Calculated properties

compound & symmetry & system & method & remark & result & expt. \\
\hline
(010) monoclinic AgPd$_{3}$Te surface & P2$_{1}$/m & 9.4-Å-thick slab & DFT-PBEsol & - & vacuum work function 4.75 eV & - \\
orthorhombic Cu$_{3}$Ni$_{5}$Ru & Imm2 & - & MACE-MPA-0 (machine-learned potential) & - & mean atomic volume 11.6 A^3/atom & - \\
trigonal Fe$_{2}$Si & P-3m1 & $\mathrm{Nb_{Fe}}$ (next to 2 Fe and 6 Si), sublattice concentration 1/24 & DFT-PBEsol & - & density of states N(E) averaged over approximately E$_{F}$ ± 0.4 eV 0.731 states/eV per atom; spin polarisation near the Fermi level 10.90 %; net magnetic moment of the simulation cell (spin only) 25.05 μB; maximum site-projected spin moment 2.564 μB & - \\
hexagonal MgTi$_{5}$ & P-6m2 & neutral $\mathrm{Vac_{Ti}}$ (site 3 of 3), 24 atoms per supercell & r²SCAN+rVV10 & - & density of states N(E) averaged over approximately E$_{F}$ ± 0.4 eV 1.129 states/eV per atom & - \\
monoclinic Mo$_{2}$Se$_{5}$Te$_{3}$VW & Pm & - & DFT (LDA) & - & density of states N(E) averaged over approximately E$_{F}$ ± 0.4 eV 0.413 states/eV per atom & - \\
triclinic Ga$_{3}$In$_{5}$Se$_{6}$Te$_{2}$ & P1 & $\mathrm{Pb_{In}}$ (site 1 of 5), sublattice concentration 1/10 & DFT (LDA) & doubtful: it includes the strain energy of another functional's geometry & substitution energy 1.24 eV & - \\
TiNi2Cu & Pmmn & (100) surface, 4.2 Å film & DFT-r2SCAN & - & density of states N(E) averaged over approximately E$_{F}$ ± 0.2 eV 0.657 states/eV per atom & - \\
(101) tetragonal CoFe$_{5}$Ni$_{4}$ surface & P4/m & 8.9-Å-thick slab & DFT-PBEsol & - & magnetic moment per atom 1.78 μB/atom & - \\
tetragonal MnRh$_{2}$S$_{4}$ & I4$_{1}$/amd & $\mathrm{Pd_{Rh}}$, sublattice concentration 1/8 & DFT-r2SCAN & - & lattice parameter along the a axis 7.097 angstrom; lattice constant c 10.00 angstrom; ⟨d⟩ from the doped site to its 6 NNs 2.436 angstrom; relative change in volume per atom 0.411 % & - \\
BaPdSiGe2 & I4mm & (100) surface, 9.0 Å film & DFT-PBEsol & - & vacuum work function 3.72 eV & - \\
orthorhombic BaN$_{3}$Sr$_{2}$Ta & Amm2 & - & DFT-PBEsol & - & excess enthalpy over a mechanical mixture of Cmcm Sr$_{3}$TaN$_{3}$ and Cmcm Ba$_{3}$TaN$_{3}$ 19.55 meV atom⁻¹ & - \\
TeO3 & - & Cl substituting for O in a sheet, 1 in 24 & HLE17 & - & calculated maximum gap around the Fermi energy 2.334 eV; calculated HOMO-LUMO gap 0.000 eV & - \\
(100) monoclinic CaNi$_{3}$Sb$_{2}$ surface & C2/m & 7.1-Å-thick slab & PBEsol+DMFT & - & largest paramagnetic-state d-shell local moment at long times 0.180 μB; maximum equal-time d-shell moment 0.982 μB; quasiparticle mass enhancement 1/Z 1.569 & - \\
HfVS2Se2 & C2/m & sheet, 1 layer & DFT-PBEsol & doubtful: it includes the strain energy of another functional's geometry & E$_{f}$ -1.09 eV atom⁻¹ & - \\
monoclinic Bi$_{3}$S$_{3}$SbTe$_{3}$ & Cm & neutral $\mathrm{Cu_{i}}$, 30 atoms per supercell & TASK & doubtful: the moment doesn't fit the electron count, so bands are partly filled on this k-mesh & net magnetic moment of the simulation cell (spin only) 0.525 μB; maximum site-projected spin moment 0.064 μB & - \\
Pd3Ge & Pnma & (010) surface, 11.6 Å film & HISS & - & vacuum work function 4.44 eV & - \\
monoclinic Se$_{10}$Sn$_{2}$TaTi$_{2}$ & C2/m & - & MS-PBEl & doubtful: it includes the strain energy of another functional's geometry & E$_{f}$ -0.68 eV atom⁻¹ & - \\
TlGeSbBr6 & P312 & - & PET-OMat-S (machine-learned potential) & - & incompressibility 13 GPa & - \\
rhombohedral MnNi$_{3}$SeTe$_{3}$ & R3m & - & optB86b-vdW & - & calculated energy gap 0.00 eV & - \\
orthorhombic C$_{2}$UW & Pnma & $\mathrm{Re_{W}}$, Re doping level: 12.5% & DFT-PBEsol & - & density of states N(E) averaged over approximately E$_{F}$ ± 0.4 eV 0.956 states/eV per atom & - \\
AgCuZn2 & I-4m2 & neutral Cu-on-Zn antisite (site 1 of 2), 36-atom cell & DFT-HSE06 & - & density of states N(E) averaged over approximately E$_{F}$ ± 0.4 eV 0.202 states/eV per atom & - \\
hexagonal PtTe$_{2}$ & P6$_{3}$mc & 2D form, thickness 1 layer & LDA (VWN) & - & calculated energy gap 0.62 eV & PtTe2 (1T monolayer, P-3m1): band gap 0.51 eV (monolayer, film, scanning tunneling spectroscopy) \\
(10-10) hexagonal NbPdSi surface & P-62m & 9.2-Å-thick slab & mBEEF & - & vacuum work function 4.36 eV & - \\
AgAuCuSn & - & (010) film, about 9 Å thick (on the ordered crystal's own axes), with Ni for the outermost Ag & DFT-r2SCAN & - & density of states N(E) averaged over approximately E$_{F}$ ± 0.2 eV 0.415 states/eV per atom & - \\